Calculated properties

CsTl2F3 (P-3m1) was studied in DFT (r2SCAN), where its V/N equals 23 Å³ per atom.
monoclinic Li3Lu4AuO8 (Pm) was studied in hybrid DFT (HSE06), where its V/N equals 13 Å³ per atom.
Zr2VFe3 (P63/mmc) was studied in DFT (r2SCAN), where its maximum local magnetic moment equals 2.44 μB, its saturation magnetization equals 0.48 T and its abs(P(EF)) equals 25 %.
Within r2SCAN+D4, orthorhombic C2H6O2S (Cmcm) is found to have a ρ of 1.56 g/cc and an energy relative to competing phases of 150 meV atom⁻¹.
monoclinic Ba2FeO4 (P21/c) was studied in DFT (r2SCAN), where its maximum local magnetic moment equals 2.79 μB, its saturation magnetization equals 0.00 T and its magnetic energy difference ΔE = E_other − EFM (lowest-energy other order) equals -9 meV per magnetic atom.
Within a study of an altermagnet's splitting in HSE06 (with r2SCAN+U's k-mesh correction), monoclinic MnFeO3 (Cc) (remark: from a coarse k-mesh) is found to have a mean altermagnetic spin-splitting energy calculated with the HSE06 hybrid functional of 0.062 eV.
triclinic Li8Cr2O9 (P-1) was studied in DFT (r2SCAN), where its ΔEf equals -2.1 eV atom⁻¹.
hexagonal LuCo3Ni2 (P6/mmm) was studied in DFT (r2SCAN), where its ρ equals 9.79 g/cc, its energy relative to competing phases equals 65 meV atom⁻¹, its cohesion energy equals 4.80 eV atom⁻¹ and its total density of states (TDOS) at EF equals 0.92 per eV per atom.
cubic V4Mn3Cu (Im-3m) (spin polarisation off) was studied in DFT (r2SCAN), where its V/N equals 12 Å³ per atom.
Within r2SCAN+rVV10, CsBi2F7 (P-3m1) is found to have a ΔEf of -2.7 eV atom⁻¹.
Within r2SCAN+rVV10, monoclinic LaZrI6 (P2/m) is found to have a V/N of 43 Å³ per atom.
Within HSEsol, tetragonal RbCdSb (P4/nmm) is found to have a theoretical minimum direct band gap of 0.14 eV, a ρ of 5.34 g/cc and an energy relative to competing phases of -110 meV atom⁻¹.
hexagonal Na2ThF6 (P-62m) was studied in DFT (r2SCAN), where its ΔEf equals -3.8 eV atom⁻¹.
Within hybrid DFT (HSE06), hexagonal Na6MgO4 (P63mc) is found to have a theoretical VBM–CBM gap of 3.8 eV.
orthorhombic Cs2NbClF6 (Fmm2) was studied in r2SCAN+rVV10, where its ΔEf equals -3.2 eV atom⁻¹.
tetragonal Rb3Cd2F7 (I4/mmm) was studied in DFT (r2SCAN), where its ρ equals 4.62 g/cc, its energy relative to competing phases equals -1 meV atom⁻¹ and its cohesion energy equals 3.62 eV atom⁻¹.
K2UTaO6 (Fm-3m) was studied in DFT (r2SCAN), where its ΔEf equals -3.1 eV atom⁻¹.
Within DFT (r2SCAN), monoclinic Cs2PtP2 (C2/m) is found to have a magnetic moment per atom of 0.0 μ_B/atom.
Within hybrid DFT (HSE06), orthorhombic CaHfO3 (Cmcm) is found to have a theoretical VBM–CBM gap of 4.7 eV.
B2 PdBe (Pm-3m) was studied in DFT (r2SCAN), where its ΔEf equals -0.6 eV atom⁻¹.
Within DFT-PBE, HgS (P63/mmc) is found to have a V/N of 22 Å³ per atom. Measurements on HgS (F-43m) find a volume of 25.05 Å³/atom (diffraction).
tetragonal CsLaIrH5 (P4/nmm) was studied in DFT (r2SCAN), where its magnetic moment per atom equals 0.0 μ_B/atom.
Within DFT-PBE, orthorhombic EuPtAu (Pnma) is found to have a ρ of 13.56 g/cc, an energy relative to competing phases of 108 meV atom⁻¹, a cohesion energy of 4.28 eV atom⁻¹ and a total density of states (TDOS) at EF of 1.59 per eV per atom.
hexagonal Ba2Rh3In (P63/mmc) was studied in DFT (r2SCAN), where its ΔEf equals -0.3 eV atom⁻¹.